With r²SCAN, we obtain for cubic tungsten dinitride (space group Fd3̄m, no. 227) a calculated least direct gap of 0.96 eV.
With HSE06+D3, we obtain for orthorhombic As1 Pt1 Se1 (space group Pbcn, no. 60) a calculated least direct gap of 1.96 eV, a calculated band gap with spin-orbit coupling of 1.72 eV, a density of 9.42 g/cm³ and an energy above competing phases of 151 meV/atom.
Calculations on orthorhombic Bi1 Ga1 O3 (space group Pcca, no. 54) with HSE06+D3 yield a calculated least direct gap of 3.18 eV, a calculated band gap with spin-orbit coupling of 2.94 eV, a density of 8.03 g/cm³ and an energy above competing phases of 13 meV/atom.
Calculations on trigonal titanium(IV) carbonate (space group P3̄, no. 147) with HSE yield a calculated least direct gap of 4.28 eV.
Calculations on hexagonal Al1 In1 O3 (space group P6₃/mmc, no. 194) with HSE yield a calculated least direct gap of 4.44 eV.
With HSE, we obtain for Mg3SbN (space group Pm-3m) a calculated least direct gap of 1.56 eV and a calculated band gap with spin-orbit coupling of 1.25 eV. In the lab, Mg3SbN (Pm-3m) shows a smallest direct gap of 1.3 eV (film, 295 K, optical absorption onset).
With r²SCANh, we obtain for double perovskite lanthanum magnesium titanate a calculated least direct gap of 4.64 eV, a calculated band gap with spin-orbit coupling of 4.63 eV, a density of 6.11 g/cm³ and an energy above competing phases of -32 meV/atom.
Calculations on K2PbO3 (space group P63/mcm) with HSE yield a calculated least direct gap of 2.52 eV.
Calculations on KNaTe (space group Pnma) with HSE yield a calculated least direct gap of 2.89 eV.
Calculations on RbK2OCl (space group P4/mbm) with HSE yield a calculated least direct gap of 2.26 eV.
Calculations on orthorhombic Cu2 S1 Se2 Sn1 (space group Cmc2₁, no. 36) with HSE yield a calculated least direct gap of 0.44 eV and a calculated band gap with spin-orbit coupling of 0.43 eV.
Calculations on triclinic Cu1 F48 In8 P7 (space group P1, no. 1) with HSE yield a calculated least direct gap of 3.76 eV.
Calculations on orthorhombic Cd1 Ge1 In2 N4 (space group Pmn2₁, no. 31) with r²SCAN yield a calculated least direct gap of 0.68 eV.
With HSE, we obtain for orthorhombic Ga1 O6 Y3 (space group Cmc2₁, no. 36) a calculated least direct gap of 5.54 eV. Experiment gives it a band gap of 5.49 eV (powder, UV-visible absorption).
Calculations on tetragonal Ag2 As1 Cu1 S4 (space group I4̄, no. 82) with HSE yield a calculated least direct gap of 1.34 eV and a calculated band gap with spin-orbit coupling of 1.33 eV.
With HSE, we obtain for zinc-blende beryllium monoxide a calculated least direct gap of 9.52 eV. Experimentally, BeO (bromellite, P63mc) has a band gap of 10.2 eV.